Computed values

With r2SCANh, we obtain for CoIn$_{7}$Ga$_{8}$Al$_{16}$O$_{48}$ in C2, No. 5 a calculated bandgap of 1.68 eV. When Y3GaO6 (Cmc21) is measured, the band gap is 5.49 eV (powder, UV-visible absorption). With evGW0, we obtain for Y$_{3}$GaO$_{6}$ in Cmc2$_{1}$, No. 36 a calculated bandgap of 6.27 eV. With r2SCAN+rVV10, we obtain for the (20$\bar{2}$1) facet of Sc$_{4}$SbS$_{3}$ in P6$_{3}$/mmc, No. 194 a surface formation energy of 1.19 J/m^2. With r²SCAN, we obtain for BaSrGaTaO$_{6}$ in F$\bar{4}$3m, No. 216 a bulk elastic modulus of 178 GPa. With r²SCAN, we obtain for Lu$_{7}$Nb$_{8}$MoC$_{16}$ in P$\bar{1}$, No. 2 a calculated bandgap of 0.00 eV. With r²SCAN, we obtain for CdZnO2 in R-3m a modulus of rigidity (G) of 54 GPa and a Young's modulus of 147 GPa. Calculations on the (111) facet of antifluorite Na$_{2}$O with the study of adsorption in HSE06+D4 (starting from r2SCAN's structures) (remark: at this coverage) yield a ΔE_H* (HSE06+D4) of -0.36 eV. Measurements on KTaO3 (Pm-3m) find a volume of 12.69 Å³/atom (298 K, diffraction). Calculations on perovskite KTaO$_{3}$ with LDA yield a cell volume per atom of 12.3 Å³ per atom. With r²SCAN, we obtain for CsCl-type PrMg a ρ of 4.55 g/cc, an energy relative to competing phases of -18 meV/atom and a density of states at the Fermi level of 1.04 per eV per atom. Calculations on the (001) surface of TbMn2Si2 in I4/mmm with r²SCAN yield a surface formation energy of 1.82 J/m^2. Calculations on Pd$_{3}$Au$_{13}$ in C2/m, No. 12 with r²SCAN yield a cell volume per atom of 17.0 Å³ per atom. Calculations on Zn$_{2}$HfO$_{4}$ in C2/m, No. 12 with derived from HSE06, and from the study of doping limits (r2SCAN, against HSE06's band edges) yield an energy difference between the n-type and p-type doping limits of 2.78 eV. Calculations on Ti$_{6}$CN in P$\bar{3}$1c, No. 163 with r²SCAN yield a modulus of rigidity (G) of 49 GPa and a Young's modulus of 133 GPa. Calculations on the (010) surface of InNbO4 in P2/c with r²SCAN yield a surface formation energy of 0.90 J/m^2. With HSEsol, we obtain for In16BiAs15 in I-43m a cell volume per atom of 28.1 Å³ per atom. With r2SCAN+rVV10, against HSE06's band edges, we obtain for a Cu substitutional on Zn in HgZn$_{3}$Se$_{4}$ in Pmn2$_{1}$, No. 31 an acceptor level above the VBM of 0.78 eV and a min(E$_{T}$ − E$_{V}$, E$_{C}$ − E$_{T}$) for the deepest defect level of 0.78 eV.